Calculated properties

Crystal	Symmetry	Functional	Volume [Å³/atom]	expt.
Rb7Ti8O20	P21/m	r2SCAN	17	-
Hg₃₆O₃₈	C2	HSE06	18	-
Th2N2Te	I4/mmm	HSEsol	21	volume 21.81 Å³/atom (diffraction)
Al₃Ga₂InAs₆	P31m	r2SCAN	24	-